Calculated properties

crystal; space group; functional; result; experiment
zinc-blende cadmium(II) telluride; F4̄3m; LDA; "shear modulus (Hill average) 15.20 GPa; Young's modulus (Hill average) 41.00 GPa; elastic constant C11 57.60 GPa; elastic constant C12 38.98 GPa; elastic constant C44 21.11 GPa"; shear modulus 14.2 GPa, Young's modulus 37 GPa (zincblende), C11 53.51 GPa (zincblende, 298 K), C12 37.4 GPa (zinc blende, 298 K), C44 20.44 GPa (single crystal, 293 K, ultrasonic)
rhombohedral nickelous oxide; R3̄m; rigid-ion Morse (force field); "shear modulus (Hill average) 115.9 GPa; Young's modulus (Hill average) 289.8 GPa; Poisson's ratio (Hill average) 0.250; longitudinal speed of sound in a polycrystal 7.180 km/s; transverse speed of sound in a polycrystal 4.145 km/s; elastic Debye temperature 654.0 K"; shear modulus 90.5 GPa (trigonal, single crystal, 296 K, Hill average from single-crystal constants, ultrasonic pulse), Young's modulus 231.9 GPa (single crystal, 298 K, Voigt-Reuss-Hill average of measured pseudocubic elastic constants), Poisson's ratio 0.278 (trigonal, single crystal, 296 K, Hill average from single-crystal constants, ultrasonic pulse), longitudinal speed of sound 6.58 km/s (trigonal, single crystal, 296 K, Hill average from single-crystal constants, ultrasonic pulse), transverse speed of sound 3.614 km/s (trigonal, single crystal, 300 K, Hill average from single-crystal constants, ultrasonic pulse), Debye temperature 579.2 K (trigonal, single crystal, 296 K, from elastic constants, ultrasonic pulse)
Cu3As; Pm-3m; PET-OMAD-S (machine-learned potential); "shear modulus (Hill average) 34.20 GPa; Young's modulus (Hill average) 94.01 GPa; elastic constant C11 170.3 GPa; elastic constant C12 102.3 GPa; elastic constant C44 34.31 GPa; Poisson's ratio (Hill average) 0.375"; -
triclinic YTaBr₇F; P1; SevenNet-l3i5+D3(BJ) (machine-learned potential); "shear modulus (Hill average) 4.42 GPa; Young's modulus (Hill average) 11.83 GPa; Poisson's ratio (Hill average) 0.339"; -
orthorhombic HfSnO₄; Cmmm; GGA-PBEsol; "shear modulus (Hill average) 97.05 GPa; Young's modulus (Hill average) 252.1 GPa"; -
tetragonal Mg₃ZnO₄; P4/mmm; GGA-PBE; "shear modulus (Hill average) 102.5 GPa; Young's modulus (Hill average) 252.1 GPa; energy relative to the P3m1 structure -30.09 meV/atom; Poisson's ratio (Hill average) 0.230; longitudinal speed of sound in a polycrystal 8.239 km/s"; -
IrCoNi2Si8; Cm; SevenNet-0 (machine-learned potential); "shear modulus (Hill average) 11.55 GPa; Young's modulus (Hill average) 33.85 GPa"; -
Nb3W2Si3; P63/mcm; MACE-MPA-0 (machine-learned potential); "shear modulus (Hill average) 89.04 GPa; Young's modulus (Hill average) 236.6 GPa; elastic constant C11 388.8 GPa; elastic constant C12 187.4 GPa; elastic constant C13 120.6 GPa; elastic constant C33 436.7 GPa"; -
hexagonal Fe₆AgNi; P6̄m2; MACE-MPA-0 (machine-learned potential); "shear modulus (Hill average) 27.45 GPa; Young's modulus (Hill average) 76.89 GPa; elastic constant C11 165.4 GPa; elastic constant C12 134.3 GPa; elastic constant C13 80.63 GPa; elastic constant C33 236.4 GPa"; -
tetragonal BaCaW₂S₆; P4/mmm; SevenNet-l3i5 (machine-learned potential); "shear modulus (Hill average) 23.80 GPa; Young's modulus (Hill average) 65.95 GPa; elastic constant C11 160.0 GPa; elastic constant C12 80.53 GPa; elastic constant C13 66.77 GPa; elastic constant C33 124.7 GPa"; -
tetragonal Si₂SnGe; P4̄m2; r²SCAN; "shear modulus (Hill average) 50.89 GPa; Young's modulus (Hill average) 123.7 GPa; elastic constant C11 146.3 GPa; elastic constant C12 21.96 GPa; elastic constant C13 47.18 GPa"; -
rhombohedral Ru₄SiGe₃; R3; PET-OMat-S (machine-learned potential); "shear modulus (Hill average) 74.62 GPa; Young's modulus (Hill average) 195.6 GPa; elastic constant C11 290.6 GPa; elastic constant C12 122.6 GPa; elastic constant C13 102.1 GPa; elastic constant C33 316.5 GPa"; -